Simulation summary

Calculations on Ru₂PtAl₃ (space group Cmmm) with MACE-MPA-0 (machine-learned potential) yield a G_H of 120.5 GPa, a Hill Young's modulus E_H of 306.0 GPa, a Poisson's ratio (Voigt–Reuss–Hill average) of 0.270, a longitudinal sound speed in the polycrystalline material of 6.294 km/s, an aggregate shear-wave velocity V_S of 3.532 km/s and a Debye temperature (elastic) of 489.0 K. Calculations on Hf3Pt (space group Cmcm) with BEEF-vdW (remark: doubtful: it includes the strain energy of another functional's geometry) yield a formation energy from the elements of -0.51 eV per atom. Calculations on YNiAl₄Ge₂ (space group R3̄m) with DFT-PBEsol yield a D(E) averaged from about 0.2 eV below to about 0.2 eV above E_F of 0.207 states/eV per atom. Calculations on Lu₂Se₃ (space group R3̄m) with HSE06+D3(BJ) yield a computed electronic band gap of 2.46 eV. Calculations on AlSb (space group R3̄m) with LDA+SOC yield a V/N of 22.1 Å³/atom. Measurements on AlSb (F-43m) find a volume of 28.86 Å³/atom (diffraction). Calculations on SrTa₂Sb₂O₁₁ (space group Cm) with HSE06+BSE yield a binding energy of the lowest zero-momentum exciton of 0.724 eV, a lowest bright exciton energy of 3.102 eV and a refractive index at λ = 589 nm from the Bethe–Salpeter equation of 2.079. With DFT-r2SCAN, we obtain for Cr₂Mo₅ (space group C2/m) a D(E) averaged from about 0.2 eV below to about 0.2 eV above E_F of 0.615 states/eV per atom, a G_H of 117.6 GPa, a Hill Young's modulus E_H of 307.9 GPa, a Poisson's ratio (Voigt–Reuss–Hill average) of 0.308, a longitudinal sound speed in the polycrystalline material of 6.668 km/s and an aggregate shear-wave velocity V_S of 3.509 km/s. Calculations on Y3C2 (space group R-3m) (+1.6% biaxial strain in the (11-20) plane) with DFT-PBEsol yield a V/N of 21.2 Å³/atom. Calculations on ordered Hg₀.₄Mg₀.₆Se (space group R3m) with DFT-PBEsol yield a computed minimum direct band gap of 0.172 eV. With DFT-PBEsol, we obtain for RbLiHfF₆ (space group P312) (remark: doubtful) a harmonic mean of the directional hole effective masses of 5.657 m0. Calculations on Ni₂Au₂In₃Sn (space group Pmm2) with DFT-r2SCAN yield a D(E) averaged from about 0.2 eV below to about 0.2 eV above E_F of 0.395 states/eV per atom. With SevenNet-0 (machine-learned potential), we obtain for Sc₂W₂BC₂ (space group P1) a formation energy from the elements of -0.38 eV per atom. Calculations on CoPtRu₂Al₄ (space group P4mm) (in the unit cell of CoPtNi₂Al₄) with DFT-HSE06 yield a D(E) averaged from about 0.2 eV below to about 0.2 eV above E_F of 0.279 states/eV per atom. Calculations on HfPtIn₅ (space group P4/mmm) with vdW-DF-C09 (remark: without LO-TO splitting) yield a maximum zone-center phonon frequency (no LO-TO splitting) of 173 cm-1. Calculations on PbSnSeTe (space group Pmm2) ((001) biaxial strain, ε = +1.2%) with PET-MAD-S 1.6 (machine-learned potential) yield an elastic strain energy of 2.049 meV atom⁻¹ and a mean in-plane stress σ_∥ (positive = tensile) of 0.857 GPa. With MACE-MPA-0 (machine-learned potential), we obtain for Ta3Co2Cu (space group P4/mmm) a lowest zone-centre optic mode frequency (negative when imaginary) of 62.48 cm-1. With OFR2, we obtain for TaSi2 (space group C2/m) a computed electronic band gap of 0.00 eV. When TaSi2 (P6422) is measured, the band gap is 0 eV (a metal, no gap). Calculations on Nb₄W₂Si₃Ge (space group Cm) with DFT-PBEsol yield a V/N of 15.3 Å³/atom. Calculations on Ni₃HgAl₂ (space group P4/mmm) with LAK yield a computed electronic band gap of 0.00 eV. Calculations on Ti₅Mo₃C₂N₂ (space group C2) with optPBE-vdW yield a formation energy from the elements of -0.78 eV per atom. Calculations on α-La₂WO₆ ((001) biaxial strain, ε = -1.5%) with DFT-PBEsol yield a static dielectric constant of 21.4. With DFT-r2SCAN, we obtain for Cu₃Ag (space group Pmmn) a volumetric mass density of 9.539 g cm⁻³, an avg. NN distance r_NN of 2.559 Å, a cell parameter a of 4.280 Å, a b of 5.264 Å, a c-axis length of 4.613 Å and a mean bond length between the Ag site and its 12 nearest neighbours of 2.654 Å. With M06-SX, we obtain for SrGeS₂ (space group P4/mmm) a V/N of 24.4 Å³/atom. Calculations on CsCl-type RhIn (space group Pm3̄m) ((110) biaxial strain, ε = +1%) with DFT-PBEsol yield a computed electronic band gap of 0.00 eV. With DFT-HSE06, we obtain for B₂PAs (space group I4̄2d) a computed minimum direct band gap of 2.078 eV and a harmonic mean of the directional hole effective masses of 0.256 m0. Calculations on GaAl₂P₃ (space group P3m1) (+0.8% axial strain in the [0001] direction) with DFT-HSE06 yield a computed minimum direct band gap of 2.958 eV. Calculations on Ta₂IrNi₈ (space group C2/m) ((001) biaxial strain, ε = +1.5%) with DFT-PBEsol yield a computed electronic band gap of 0.00 eV. Calculations on Al₂O₃ (space group Pbca) with GW (G0W0@PBE) yield a computed minimum direct band gap of 8.192 eV. Measurements on Al2O3 (α, R-3c) find a band gap of 8.8 eV (direct). Calculations on NaFeS2 (space group I-42d) (on the lattice of AgFeS2) with DFT-HSE06 yield a computed electronic band gap of 2.50 eV. With DFT-r2SCAN, we obtain for C₄H₉N₅ (space group C2/c) an electron effective mass m* of 4.07 m0. Calculations on MnGaAl₂ (space group I4/mmm) with DFT-HSE06 yield a D(E) averaged from about 0.2 eV below to about 0.2 eV above E_F of 0.385 states/eV per atom, a spin polarization around the Fermi energy of -21.45 % and a largest atomic spin magnetic moment of 4.047 μB. Calculations on Ag₂CdGeTe₄ (space group I4̄2m) (-4.5% axial strain in the [100] direction) with DFT-r2SCAN yield an elastic strain energy of 4.865 meV atom⁻¹ and a longitudinal stress in uniaxial tension (+) or compression (−) of -0.992 GPa.